Simulation summary

With r2SCAN+D3(BJ), we obtain for a neutral V_P center (next to 2 Al and 2 In) in InAl7P3As5 [#8] (48-atom cell) (remark: doubtful) a net spin moment of the cell of 0.333 μB and a largest spin moment on one atom of 0.038 μB. With revTPSS, we obtain for a vanadium-for-Ti substitution in Ti2Ir6B [#225] (1 in 8) a density of states within about 0.4 eV of the Fermi level of 0.483 states/eV per atom. Calculations on a two-dimensional (2D) nanosheet of SiC [#160] (3 layers) with TASK yield an electron effective mass of 0.40 m_e. With HSE06+D3(BJ), we obtain for Sb2SSeI2 [#6] a computed widest gap near the Fermi level of 1.399 eV and a computed gap between filled and empty levels of 1.399 eV. Calculations on the (001) facet of Ti2Nb [#139] (4.4 Å film) with HSE06 hybrid DFT yield a density of states within about 0.2 eV of the Fermi level of 1.368 states/eV per atom. With HSE06 hybrid DFT, we obtain for the (11-20) facet of SrSnO3 [#167] (8.6 Å film) an electron affinity of 4.12 eV. Calculations on the (110) surface of Ru2CoNi2Al5 [P4mm] (6.2 Å film) with DFT (PBEsol) yield a density of states within about 0.2 eV of the Fermi level of 0.602 states/eV per atom. With r2SCAN meta-GGA, we obtain for Zr substituting for La in KLaTi2O6 [Imm2] (1 in 4) a lattice constant a of 5.539 Å, a lattice constant b of 7.754 Å, a lattice constant c of 5.504 Å, a mean distance from the doped site to its 12 nearest neighbours of 2.675 Å and a change in volume per atom of -0.705 %. With SevenNet-0 (machine-learned potential), we obtain for a neutral O vacancy (site 2 of 3) in Ba2Ir3O8 [C2/m] (26-atom cell, from the pure elements) a formation energy of 2.77 eV. Calculations on SrSnF6 [#225] with DFT (PBEsol) (remark: doubtful) yield a hole mass (harmonic mean over directions) of 5.806 m_e. Calculations on a neutral Au interstitial in Ba2Pt3AuGa4 [P-4m2] (30-atom cell) with r2SCAN meta-GGA yield a largest shift of a host atom of 0.843 Å. With HSE06 hybrid DFT, we obtain for a neutral Te-on-Sb antisite (next to 2 Se and 4 Te) in a sheet of Sb2SeTe2 (20-atom cell) (remark: doubtful: a missing or small moment may come from starting with too little spin, or none) a work function of 4.66 eV. Calculations on the (010) facet of Sr2HfPbO6 [#14] (11.8 Å film) with HISS (remark: doubtful: it includes the strain energy of another functional's geometry) yield a surface energy of 1.25 J/m2. Calculations on a Bi_Se center in AgInSe2 [#166] (3.85% Bi) with r2SCAN meta-GGA yield a density of states within about 0.4 eV of the Fermi level of 0.271 states/eV per atom. Calculations on a neutral V_Si center (site 8 of 8) in SnGe5Si8 [#160] (42-atom cell, from the pure elements) with DFT (PBEsol) (remark: doubtful: a label or description may not fit the structure that was computed) yield a formation energy of 3.06 eV. Calculations on Y6PAs5 [#12] with r2SCAN meta-GGA yield a density of states within about 0.4 eV of the Fermi level of 0.078 states/eV per atom. With r2SCAN+rVV10, we obtain for CaPb3Mo2O10 [#25] an onset of strong absorption (10 per μm) of 2.809 eV, a reflectance at 589 nm of 17.40 %, a refractive index at 589 nm of 2.431, an extinction coefficient at 589 nm of 0.000, a refractive index at 193 nm of 2.173 and an extinction coefficient at 193 nm of 1.036. Calculations on La8AsSe4S3 [#166] with rMS-RPBEl yield a density of states within about 0.4 eV of the Fermi level of 0.491 states/eV per atom. Calculations on the (110) facet of NbRh2Al [#123] (8.1 Å film) with r2SCAN+rVV10 yield a density of states within about 0.2 eV of the Fermi level of 0.809 states/eV per atom. Calculations on a Pt_Zn center in wurtzite-derived Zn2PN3 (1 in 12) with r2SCAN meta-GGA (remark: doubtful) yield a computed widest gap near the Fermi level of 1.481 eV. Measurements on undoped Zn2PN3 (Cmc21) find a band gap of 4.2 eV (powder, N K-edge X-ray emission and absorption spectroscopy). Calculations on the (100) facet of Ag4Cu [#63] (5.9 Å film) with MACE-MPA-0 (machine-learned potential) yield a surface energy of 0.85 J/m2. With DFT (PBEsol), we obtain for Hf7TiCo4Au4 [Cm] a density of states within about 0.4 eV of the Fermi level of 0.659 states/eV per atom and an energy of mixing from Hf2CoAu and Ti2CoAu in the P21/m structure of 7.248 meV/atom. With HSE06 hybrid DFT, we obtain for the (110) surface of MgNiN [P4/mmm] (13.2 Å film) (remark: doubtful) a work function of 4.06 eV. With DFT (PBEsol), we obtain for the (11-20) facet of rocksalt SnTe [#225] (4.4 Å film) an ionization potential of 4.43 eV. Calculations on Hf4Zr3C3N4 [Cm] with r2SCAN+SOC yield a density of states within about 0.4 eV of the Fermi level of 0.235 states/eV per atom. With SevenNet-l3i5 (machine-learned potential), we obtain for CaY3 [P63/mmc] a volume of 34.4 Å³/atom. With N12, we obtain for the (101) surface of Co2ZnAl3 [P4/mmm] (10.9 Å film) (remark: doubtful: it includes the strain energy of another functional's geometry) a surface energy of 2.11 J/m2. With HSE06 hybrid DFT, we obtain for a neutral W vacancy in Y3WO7 [C2221] (44-atom cell) a density of states within about 0.4 eV of the Fermi level of 0.161 states/eV per atom. Calculations on a neutral As vacancy (site 3 of 8) in In5Al3As8 [Cm] (32-atom cell) with r2SCAN+D3(BJ) yield a computed gap between filled and empty levels of 0.000 eV. Calculations on the (10-10) facet of AlGeO3 [#162] (4.2 Å film) with WC yield an ionization potential of 6.55 eV. Calculations on Ag substituting for Zn in MgZnGa [P-6m2] (1 in 12) with HSE06 hybrid DFT yield a density of states within about 0.4 eV of the Fermi level of 0.269 states/eV per atom. With ωB97X, we obtain for GeBi2Te4 [#166] a computed widest gap near the Fermi level of 4.638 eV and a computed gap between filled and empty levels of 4.638 eV. Experimentally, GeBi2Te4 (R-3m) has a band gap of 0.18 eV.